Crystal	Space group	System	experiment	Method	Remark	Result
Ag₂CuSn	Pm	-1.6% uniaxial strain parallel to [010]	-	DFT (PBE)	-	length of lattice vector a 6.016 Å; b lattice parameter 4.607 Å; c 10.31 Å; density ρ 9.252 g/cm3; avg. NN distance r_NN 2.828 Å; shortest Ag–neighbor distance in the first coordination shell 2.789 Å
Li₂CrF₆	P4₂/mnm	-	-	MACE-MPA-0 (machine-learned potential)	-	bulk modulus 49 GPa
Fe₅Co₃	Im3̄m	(001)-plane biaxial strain: -0.8%	-	EAM (force field)	-	atomic volume 11.4 Å³/atom
Ru	-	shear strain of +2.25% between the [0001] and [11̄00] directions	-	EAM (force field)	-	E_strain 4.268 meV per atom; shear component of the stress tensor 4.497 GPa
NbN	Fm-3m	-	-	DFT (PBEsol)	-	D(E) averaged from about 0.2 eV below to about 0.2 eV above E_F 0.463 states/eV per atom; average electron speed at the Fermi level 8.410 10⁵ m/s
MoO₃	-	atomically thin sheet, +1.2% equibiaxial in-plane strain	-	revTPSS	-	E_strain 1.851 meV per atom; avg. in-plane σ_2D (tension > 0) 1.677 N/m
GeSnBr₂I₂	R3m	-	-	r²SCAN+rVV10	-	calculated bandgap 1.98 eV
Y₂InN₃	C2/c	-	-	PET-OMat-S (machine-learned potential)	-	total energy with respect to the Immm-ordered phase 2.043 meV per atom
PtPdNi₂Ge₄	Pm	-1.2% uniaxial strain parallel to [010]	-	PET-OMat-S (machine-learned potential)	-	atomic volume 15.3 Å³/atom
CsGaMnO₄	Imm2	-	-	r2SCAN meta-GGA	-	maximum site-projected spin moment 2.830 μB
H₄FeO₂Cl₂	C2/m	-	volume 12.57 Å³/atom (diffraction)	DFT (PBE)	-	atomic volume 13.1 Å³/atom
Ti₅W₃C₄	R3m	-	-	PET-MAD-S 1.6 (machine-learned potential)	-	bulk modulus 198 GPa
SbAl₃P₃As	Pmm2	-	-	DFT (PBE)	-	D(E) averaged from about 0.2 eV below to about 0.2 eV above E_F 0.223 states/eV per atom
WMoTe4	-	sheet, -2% biaxial strain in its plane	-	DFT (PBEsol)	-	E_vac − E_VBM 4.77 eV
Ni₃GeSi	Cmcm	shear strain of +3% between the [001] and [100] directions	-	PET-OMat-S (machine-learned potential)	-	E_strain 3.556 meV per atom; shear component of the stress tensor 2.976 GPa
WMoN2	P3m1	+4.5% shear strain between [1-100] and [11-20]	-	r2SCAN meta-GGA	-	avg. NN distance r_NN 2.145 Å; shortest W–neighbor distance in the first coordination shell 2.110 Å; distance from tungsten to the furthest atom in its first coordination sphere 2.269 Å
HfV3N4	Cmmm	on the lattice of HfTi3N4	-	DFT (PBEsol)	doubtful	total magnetic moment per atom 0.18 μ_B/atom
Si₄C₃Ge	Cm	-	-	DFT (PBEsol)	-	D(E) averaged from about 0.2 eV below to about 0.2 eV above E_F 0.217 states/eV per atom
WMoSe4	P-6m2	-	-	rev-vdW-DF2	-	atomic volume 20.6 Å³/atom
MgZnO₂	C2/m	-3.6% uniaxial strain parallel to [100]	-	DFT (PBEsol)	-	distance from oxygen to the furthest atom in its first coordination sphere 2.156 Å; average transverse strain 0.943 %
HfO₂	P4₂/nmc	(001) in-plane biaxial strain of -1.5%, no out-of-plane cell relaxation	unstrained HfO2 (phase not stated): static permittivity 25 (bulk value)	DFT (PBEsol)	-	static ε_r 37.4
t-Te	-	-	-	PBE+D3	-	lowest optical phonon frequency at Γ (imaginary shown as negative) 89.77 1/cm
YLuO₃	R32	(112̄0)-plane biaxial strain: +2%	-	SCAN	doubtful	directionally averaged hole effective mass (harmonic mean) 2.905 mₑ
HfGe₄SiN₈	R3m	-	-	DFT (PBE)	-	calculated bandgap 1.32 eV
CaHfNi2C2	P-4m2	-	-	AM05	-	E_f -0.28 eV atom⁻¹
HfVO₄	I4̄m2	spin-unpolarized	-	RPBE	doubtful: it includes the strain energy of another functional's geometry	relative energy vs. FM start 219.9 meV per V atom
Mo₂Te₃S	-	atomically thin sheet, +4.8% equibiaxial in-plane strain	-	r²SCAN+SOC	doubtful	E_vac − E_VBM 4.77 eV
Mg₄SnSiO₈	F4̄3m	-	-	SevenNet-l3i5 (machine-learned potential)	-	atomic volume 10.7 Å³/atom
WNbS₂Se₂	P3m1	(0001)-plane biaxial strain: +2.4%	-	PBE+D3(BJ)	-	atomic volume 20.1 Å³/atom
ScGaNb2O8	C222	-	-	DFT-LDA	-	calculated bandgap 2.04 eV
ε-Ti₂N	-	(001)-plane biaxial strain: -0.8%	unstrained Ti2N (P42/mnm): volume 12.37 Å³/atom (diffraction)	MACE-MPA-0 (machine-learned potential)	-	atomic volume 12.2 Å³/atom
AgBiSCl₂	Cmcm	-	-	r²SCAN+D3(BJ)	-	E_f -0.80 eV atom⁻¹